Computed values

Task: estimate the r2SCAN+D3(BJ) result for Hf2SSe2Te [P3m1] (-0.75% uniaxial strain along [11-20]).
Answer: mean atomic volume 25.7 Å3/atom

Task: estimate the DFT (PBEsol) result for InPbO3 [No. 162].
Answer: bulk modulus B_0 61 GPa

Q: What does DFT-LDA give for HfTiS2Se2 [No. 156]?
A: The mean atomic volume is 20.8 Å3/atom.

Q: What does DFT (PBEsol) give for AcScSeO6 [No. 149]?
A: The formation enthalpy is -2.34 eV atom⁻¹.

Task: estimate the HSE06 hybrid DFT result for LiRu2Si [No. 225] (cell parameters taken from LiCo2Si) (remark: without LO-TO splitting).
Answer: highest Γ-point phonon frequency 657 cm-1

Task: estimate the r2SCAN+SOC result for LaInSi2 [No. 164] (biaxially strained by -1.5% in the (11-20) plane).
Answer: electronic DOS in a window of about ±0.2 eV centered on the Fermi energy 0.276 states/eV per atom, E_strained − E_unstrained 4.128 meV per atom and mean in-plane normal stress in the tension-positive convention -1.872 GPa

Q: What does r2SCAN+D3(BJ)-ATM give for ZrVBr6 [No. 162] (at 4.5 GPa)?
A: The calculated energy band gap is 0.94 eV.

Q: What does HSE06 hybrid DFT give for Fe4ZnGa3Al4 [No. 44]?
A: The calculated energy band gap is 0.00 eV.

Q: What does HSE06+BSE give for YLiO2 [No. 166]?
A: The median optical transition energy E_med is 7.460 eV.

Task: estimate the optB88-vdW result for RhCu [Pm-3m].
Answer: formation enthalpy 0.17 eV atom⁻¹

Q: What does rev-vdW-DF2 give for Y2RuNiZn [No. 44] (biaxially strained by +1% in the (001) plane)?
A: The electronic DOS in a window of about ±0.2 eV centered on the Fermi energy is 0.694 states/eV per atom.

Task: estimate the PET-OMat-S (machine-learned potential) result for Cu2InGaTe4 [No. 121].
Answer: mean atomic volume 29.6 Å3/atom

Task: estimate the DFT-LDA result for Al3P2As [No. 186].
Answer: formation enthalpy -0.55 eV atom⁻¹

Task: estimate the RPA@r2SCAN result for LiScCuAl [F-43m].
Answer: formation enthalpy -0.36 eV atom⁻¹

Q: What does DFT (PBEsol) give for NaMgBN2 [No. 119]?
A: The calculated energy band gap is 1.83 eV.

Q: What does HSE06 hybrid DFT give for HgInSbSe [R3m] (on the lattice of HgInAsSe)?
A: The electronic DOS in a window of about ±0.2 eV centered on the Fermi energy is 0.014 states/eV per atom.

Task: estimate the HSE06 hybrid DFT result for AcRhH6 [No. 166] (-3% biaxial (0001) strain at constant perpendicular cell length).
Answer: minimum optical phonon frequency ω_min at the Γ point (imaginary modes negative) 98.93 cm-1

Q: What does r2SCAN+D3(BJ)-ATM give for ZnS [No. 160] (biaxially strained by +3% in the (0001) plane)?
A: The calculated min. direct gap is 2.490 eV.
Measurements on unstrained ZnS (zincblende, F-43m) find a band gap of 3.85 eV (19 K, measured value quoted from literature).

Q: What does PET-MAD-S 1.6 (machine-learned potential) give for ScGaAl2N4 [No. 111] (remark: without LO-TO splitting)?
A: The highest Γ-point phonon frequency is 727 cm-1.

Q: What does r2SCAN+D3(BJ)-ATM give for Li2HfO3 [No. 12]?
A: The formation enthalpy is -3.01 eV atom⁻¹.
In experiments on Li2HfO3 (monoclinic, C2/c), the formation enthalpy is -3.0644 eV/atom (298 K).

Q: What does r2SCAN meta-GGA give for chalcopyrite CuInS2 (biaxially strained by +1% in the (001) plane) (remark: without LO-TO splitting)?
A: The highest Γ-point phonon frequency is 315 cm-1.
Experimentally, unstrained CuInS2 (I-42d) has a highest zone-centre phonon of 328 cm⁻¹ (infrared spectroscopy).

Q: What does MACE-MPA-0 (machine-learned potential) give for NbSi4C5 [No. 156]?
A: The formation enthalpy is -0.13 eV atom⁻¹.

Q: What does PET-OMat-S (machine-learned potential) give for TiIrZnAl [No. 216]?
A: The formation enthalpy is -0.67 eV atom⁻¹.

Task: estimate the r2SCAN+SOC result for Nb2Al [I4/mmm].
Answer: electronic DOS in a window of about ±0.2 eV centered on the Fermi energy 1.020 states/eV per atom and average Fermi velocity 2.804 10⁵ m/s

Task: estimate the PET-OMAD-S (machine-learned potential) result for La3Sn [No. 221].
Answer: Poisson's ratio ν_H in the Hill approximation 0.308, speed of sound (longitudinal, polycrystalline) 3.181 km s⁻¹, polycrystalline transverse sound velocity 1.676 km s⁻¹ and Debye characteristic temperature from elastic data 179.2 K

Task: estimate the r2SCAN meta-GGA result for In5N4P [No. 160] (at 10 GPa) (remark: without LO-TO splitting).
Answer: highest Γ-point phonon frequency 619 cm-1

Task: estimate the HSE06 hybrid DFT result for ordered Si0.5Ge0.5 [No. 156].
Answer: calculated energy band gap 1.01 eV
When Si0.5Ge0.5 (alloy, amorphous) is measured, the optical gap is 1.45 eV (film, hydrogenated a-Si,Ge:H, about 50 at.% Ge, glow discharge, Tauc plot).

Q: What does rVV10 give for P8SeS3 [P1]?
A: The bulk modulus B_0 is 24 GPa.

Task: estimate the HISS result for ordered Sn0.3Si0.7 [No. 119] (at 0.5 GPa) (remark: doubtful).
Answer: calculated min. direct gap 0.254 eV

Q: What does DFT (PBEsol) give for Sc2ZrGaC [P4/mmm]?
A: The minimum optical phonon frequency ω_min at the Γ point (imaginary modes negative) is 132.1 cm-1.

Q: What does r2SCAN meta-GGA give for cadmoselite (CdSe)?
A: The mean atomic volume is 28.9 Å3/atom.
In the lab, CdSe (P63mc) shows a volume of 28.05 Å³/atom (diffraction).

Task: estimate the r2SCAN meta-GGA result for wurtzite BeTe (+1.5% biaxial (11-20) strain at constant perpendicular cell length).
Answer: calculated energy band gap 2.54 eV
In the lab, unstrained BeTe (zinc blende, F-43m) shows a band gap of 2.8 eV (300 K, indirect, optical reflection).